## intermetallic EuNiIn4 in No. 63
r²SCAN results
mean atomic volume: 22.7 Å³/atom

## V3Te4 in C2/m
r²SCAN+rVV10 results
mean atomic volume: 23.9 Å³/atom
measured: volume = 22.29 Å³/atom (diffraction)

## Th3P4-type La3Se4
r²SCAN results
mean atomic volume: 26.9 Å³/atom
measured: volume = 26.45 Å³/atom (diffraction)

## intermetallic Pr2Ga in No. 62
r²SCAN results
mean atomic volume: 28.9 Å³/atom
measured: volume = 28.10 Å³/atom (diffraction)